First-principles data

According to r2SCAN, Hf3CoNi2 in No. 123 has a real permittivity ε′ at 633 nm of 2.3 and an absorptive part ε2 of the complex permittivity for 633 nm light of 13.
According to r2SCAN+rVV10, Ba4Sb2N in No. 139 has an unsigned on-site spin magnetic moment (N, w/ SOC) of 0.66 μ_B and a total spin moment (SOC included) of 0.72 μB per formula unit.
According to r2SCAN, LiSrLaS3 in No. 62 has a mean Bader charge on lithium atoms of 0.87 e, a mean Bader charge on strontium atoms of 1.55 e, a mean Bader charge on lanthanum atoms of 1.93 e and a mean Bader charge on sulfur atoms of -1.45 e.
According to r2SCAN, BaCu2Si in P63/mmc has an elastic tensor component C11 of 151 GPa, an elastic tensor component C12 of 53.7 GPa, an elastic tensor component C13 of 22.1 GPa, an elastic tensor component C33 of 105 GPa and an elastic tensor component C44 of 10.8 GPa.
According to r2SCAN, Sr3WO5Cl2 in No. 63 has an n-type DOS effective mass of 4.7 m_0, an electron effective density of states (Nc) at 300 K of 2.6e+20 cm⁻³, an energy difference between the first and second conduction bands of 0.02 eV, a mh of 2.1 m_0, an effective hole mass for density of states calculations of 4.3 m_0 and a NV (300 K) of 2.2e+20 cm⁻³.
According to r2SCAN, Fe15Co in No. 221 has an interband contribution to ε2 at 3 eV of 15 and an interband contribution to ε2 at 5 eV of 6.0.
At the r2SCAN+rVV10 level, kingite (Al3(PO4)2F3·7H2O) shows an elastic tensor component C45 of -4.6 GPa, an elastic tensor component C46 of -2.6 GPa and an elastic tensor component C56 of -5.5 GPa.
According to r2SCAN+rVV10, Tl4PbTe3 in No. 140 has a Tl 6s orbital occupancy per atom of 1.8, an occupied Tl 6s band center relative to the valence band maximum of -5.30 eV, a Tl 6p orbital occupancy per atom of 1.2, a Pb 6s orbital occupancy per atom of 1.9, an occupied Pb 6s band center relative to the valence band maximum of -7.95 eV and a Pb 6p orbital occupancy per atom of 1.7.
At the r2SCAN shifted to the HSE06 gap level, Na2HfTe3O12 in No. 166 shows a n(E ⊥ c) at 589 nm of 1.78 and an index of refraction for c-polarized light (589 nm) of 1.84.
According to r2SCAN+rVV10 shifted to the HSE06 gap, C2H6N6 in No. 14 has a photon energy at which the direct absorption coefficient reaches 1 μm⁻¹ of 5.29 eV, a theoretical E_onset − Eg of 0.02 eV, a photon energy at which the direct absorption coefficient reaches 10 μm⁻¹ of 5.29 eV, a direct-transition absorption coefficient α(589 nm) of 0.00 per μm and an ideal solar conversion efficiency of a 0.5 micron thick PV cell without phonon-assisted absorption of 0.0 %.
According to r2SCAN+rVV10, TlICl2 in No. 194 has a mean atomic volume of 42 A^3/atom.
At the r2SCAN level, Ti4V3Mn5 in No. 38 shows a net spin moment of 0.3 μB per atom.
According to r2SCAN, Ag4S2F in Cmcm has a CIELAB lightness of 48, an a* (CIELAB colour) of 1, a CIE 1976 b* coordinate of -11 and a CIELAB chroma C* of 11.
At the r2SCAN level, Li8IrO6 in No. 148 shows a first-neighbor distance r(Li–O) of 1.87 Å and a first-neighbor distance r(Ir–O) of 2.06 Å.
At the r2SCAN level, Sc2Pd2Ag in No. 127 shows a Sc 3d contribution to N(EF) in states per eV per Sc atom of 1.09, a Pd 4d contribution to N(EF) in states per eV per Pd atom of 0.13 and an Ag 4d contribution to N(EF) in states per eV per Ag atom of 0.039.
At the r2SCAN level, Y2FeCoAl4 in No. 38 shows a largest sphere-integrated spin magnetic moment of 2.21 μ_B.
At the r2SCAN level, YZnPO in No. 166 shows an avg. Bader vol. (Y) of 13.5 Å^3, an avg. Bader vol. (Zn) of 12.9 Å^3, an avg. Bader vol. (P) of 24.4 Å^3 and an avg. Bader vol. (O) of 14.9 Å^3.
At the r2SCAN+U level, MnCr2NbO8 in No. 65 shows an O 2p orbital occupancy per atom of 4.9 and an occupied O 2p band center relative to the valence band maximum of -3.65 eV.
According to r2SCAN+rVV10, C24H46Cl2P2Pd in P-1 has an n-type DOS effective mass of 2.7 m_0, an electron effective density of states (Nc) at 300 K of 1.1e+20 cm⁻³, an energy difference between the first and second conduction bands of 2.00 eV, an effective hole mass for density of states calculations of 23 m_0, a NV (300 K) of 2.7e+21 cm⁻³ and an energy spacing of the two uppermost valence bands of 0.10 eV.
At the r2SCAN level, TiPd3In in No. 15 shows a Ti 3d contribution to N(EF) in states per eV per Ti atom of 1.33, a Pd 4d contribution to N(EF) in states per eV per Pd atom of 0.21, an In 5s contribution to N(EF) in states per eV per In atom of 0.030 and an In 5p contribution to N(EF) in states per eV per In atom of 0.39.
At the r2SCAN+rVV10 level, RbAg3Te2 in No. 12 shows a Te 5p orbital occupancy per atom of 4.9 and an occupied Te 5p band center relative to the valence band maximum of -2.56 eV.
At the r2SCAN+rVV10 level, Tl3Ce2NpS6 in No. 12 (remark: One compound that might be among its lowest competing phases, CeNpS3 (from Alexandria, space group Pnma, with 20 atoms in its primitive cell), went uncalculated, so the energy above the hull may be too low) shows an energy above the convex hull of 2 meV atom⁻¹.
At the r2SCAN level, AlB2-type VB2 in P6/mmm shows an absorption cross section per unit volume of a small sphere in water from 400 to 700 nm of 17 μm²/μm³ and an absorption cross section per unit volume of a small sphere in water from 700 to 1350 nm of 3.6 μm²/μm³.
According to r2SCAN, La3Ir2Sn4 in No. 12 has an avg. Bader vol. (La) of 24.0 Å^3, an avg. Bader vol. (Ir) of 25.3 Å^3 and an avg. Bader vol. (Sn) of 28.4 Å^3.